Computed values

orthorhombic CaCl2 (Pnnm) / DFT (PBE) / formation energy per atom: -2.4 eV per atom [measured: formation enthalpy = -795.4 kJ/mol, or -2.748 eV/atom (quoted from a thermochemical compilation)]
Li(H2SeO3)(HSeO3) (Pc) / vdW-DF-cx / formation energy per atom: -1.1 eV per atom [measured: formation enthalpy = -1371.7 kJ/mol, or -1.1847 eV/atom (single crystal, 298.15 K, solution calorimetry)]
B20 RuGe (P213) / DFT (PBEsol) / formation energy per atom: -0.3 eV per atom
Rh2FeSn (I4/mmm) / optB88-vdW / formation energy per atom: -0.3 eV per atom
orthorhombic LiGaSe2 / optB86b-vdW / formation energy per atom: -0.9 eV per atom
AuSe (C2/m) / r2SCAN+D4 / formation energy per atom: -0.1 eV per atom [measured: formation enthalpy = -8.361 kJ/mol (powder, 298.15 K, EMF of solid-state galvanic cells)]
2H-WSe2 / revPBE (remark: it relaxed far from the starting structure) / formation energy per atom: -0.5 eV per atom [measured: formation enthalpy = -190 kJ/mol, or -0.64 eV per atom (at 298 K)]
Cs2SnP2Se6 (P21/c) / revPBE (remark: it relaxed far from the starting structure) / formation energy per atom: -0.6 eV per atom
AsSeI (P21/c) / DFT (PBEsol) / formation energy per atom: -0.2 eV per atom
fluorite-type CoSi2 (Fm-3m) / r2SCAN+D4 / formation energy per atom: -0.4 eV per atom [measured: formation enthalpy = -98.7 kJ/mol (powder, 298 K, Knudsen effusion mass spectrometry)]
LaVO4 (P21/c) / DFT (PBEsol) / formation energy per atom: -3.1 eV per atom
La2Zr2O7 (Fd-3m) / RPBE / formation energy per atom: -3.3 eV per atom [measured: formation enthalpy = -4102 kJ/mol (powder, 298 K, high-temperature oxide melt drop solution calorimetry)]